Simulation summary

SnGeSi₆ in No. 25 was studied in GGA-PBEsol, where its calculated lowest direct bandgap equals 0.256 eV.
GaAl₂BN₄ in No. 160 was studied in GGA-PBEsol, where its calculated lowest direct bandgap equals 3.203 eV.
Within HISS+SOC, In₅P₂As₂Sb in No. 119 is found to have a calculated lowest direct bandgap of 0.621 eV.
Within GFN1-xTB (tight binding), WMoS₃Se in No. 156 (at 2 GPa) (remark: doubtful: it relaxed to a cell whose proportions differ from the given one's by over 8%) is found to have a calculated lowest direct bandgap of 0.946 eV.
Within HSE, GaAl₄N₂P₃ in No. 119 is found to have a calculated lowest direct bandgap of 0.575 eV.
Be2CdZn2S5 in R3m (+2% biaxial strain in the (11-20) plane) was studied in r²SCAN, where its calculated lowest direct bandgap equals 2.349 eV.
chalcopyrite AgAlTe₂ (-0.8% biaxial strain in the (110) plane) was studied in HSE, where its calculated lowest direct bandgap equals 2.087 eV. Experimentally, unstrained AgAlTe2 (chalcopyrite, I-42d) has a band gap of 2.35 eV.
stannite Cu2CdSnS4 in I-42m (+3.6% uniaxial strain along [100], other dimensions held) was studied in HSE, where its calculated lowest direct bandgap equals 1.092 eV, its strain energy per atom equals 7.453 meV atom⁻¹ and its uniaxial normal stress (compression negative) equals 3.035 GPa. In experiments on unstrained Cu2CdSnS4 (tetragonal, I-42m), the band gap is 1.38 eV.
Within GGA-PBEsol, CaTa₂O₆ in No. 123 is found to have a calculated lowest direct bandgap of 2.739 eV.
Within HSE, SrCa₅P₃At₃ in No. 8 is found to have a calculated lowest direct bandgap of 2.675 eV.
MgIn₂SnAs₄ in No. 121 (+1% biaxial strain in the (001) plane) was studied in GW (G0W0@HSE06), where its calculated lowest direct bandgap equals 0.930 eV.
Mg₅STe₄ in No. 160 was studied in r2SCAN0, where its calculated lowest direct bandgap equals 3.706 eV.
RbCs₂Bi in No. 225 was studied in HSE, where its calculated lowest direct bandgap equals 0.911 eV.
B3N2P in I-4m2 (-2.4% uniaxial strain along [110], other dimensions held) was studied in r²SCAN, where its calculated lowest direct bandgap equals 1.852 eV.
Within vdW-DF, SrMg₂N₂ in No. 164 (+2% biaxial strain in the (0001) plane) is found to have a calculated lowest direct bandgap of 1.496 eV.
Within PBEsol+D3, hexagonal La₂O₃ (+3.6% shear strain between [0001] and [11-20]) is found to have a calculated lowest direct bandgap of 3.889 eV. In the lab, La2O3 (C-form, Ia-3) shows an optical gap of 5.6 eV (film, onset of strong absorption, UV absorption edge).
Cs2K2Mg4SbAs3 in I4mm (-1.5% biaxial strain in the (001) plane) was studied in DD-r2SCANH, where its calculated lowest direct bandgap equals 2.134 eV.
Within HSE, Zn₂GeSiSb₄ in No. 82 is found to have a calculated lowest direct bandgap of 0.862 eV.
Within DFT-LDA, Al5P2As3 in I-4m2 (+1% biaxial strain in the (110) plane) is found to have a calculated lowest direct bandgap of 1.460 eV.
Ge₃Si₅ in No. 160 was studied in HSE, where its calculated lowest direct bandgap equals 1.455 eV.
Within HSE, Pb2CdSnSe4 in R-3m is found to have a calculated lowest direct bandgap of 0.613 eV.
kawazulite (Bi₂Te₂Se) (+3% uniaxial strain along [1-100], other dimensions held) was studied in evGW@r2SCAN, where its calculated lowest direct bandgap equals 0.628 eV. Experimentally, unstrained Bi2Te2Se (kawazulite, rhombohedral tetradymite-type, R-3m) has a band gap of 0.28 eV (295 K, infrared transmission).
Within DD-RSH-CAM, Al₂O₃ in No. 160 is found to have a calculated lowest direct bandgap of 7.971 eV. When Al2O3 (α, R-3c) is measured, the band gap is 8.8 eV (direct).
Within LDA (VWN), Mg₂Al₂S₃Te₂ in No. 164 (-1.6% biaxial strain in the (0001) plane) is found to have a calculated lowest direct bandgap of 2.703 eV.